## RuNiAl2 (P4/mmm)
GAM results
volume: 12.8 Å³ per atom

## SrCu6F8 (R-3), ε_biax = +1.5% in the (0001) plane
DFT (r2SCAN) results
volume: 12.6 Å³ per atom

## wurtzite CdO, -1% [11-20] uniaxial strain
AM05 results
volume: 16.4 Å³ per atom
measured: unstrained CdO (Fm-3m): volume = 12.95 Å³/atom (diffraction)

## Li2PtAl (F-43m)
DFT (LDA) results
volume: 13.1 Å³ per atom
measured: volume = 13.47 Å³/atom (diffraction)

## NbW4PtAl2 (Pm)
hybrid DFT (HSE06) results
volume: 15.6 Å³ per atom

## Y2RuZnC (P4/mmm), +1% biaxial strain in the (100) plane
PET-OMat-S (machine-learned potential) results
volume: 19.4 Å³ per atom

## NbSi3C2Ge2 (P-4m2)
SevenNet-l3i5 (machine-learned potential) results
volume: 15.3 Å³ per atom

## Ce2CuAuO2S2 (P21/m)
SevenNet-l3i5 (machine-learned potential) results
volume: 17.5 Å³ per atom

## Pt5Ga3 (Pbam), -3% [001] uniaxial strain
PET-MAD-S 1.6 (machine-learned potential) results
volume: 15.0 Å³ per atom
measured: unstrained Pt5Ga3 (Cmmm): volume = 14.74 Å³/atom (diffraction)

## PbCd2SeTe2 (I4/mmm)
DFT (r2SCAN) results
volume: 28.5 Å³ per atom

## Sn2Ge2SSe3 (I4/mmm), pressurized to 1 GPa
SCAN results
volume: 23.6 Å³ per atom

## BaSrAgBi (F-43m), +2% biaxial strain in the (111) plane
PET-OMAD-S (machine-learned potential) results
volume: 34.3 Å³ per atom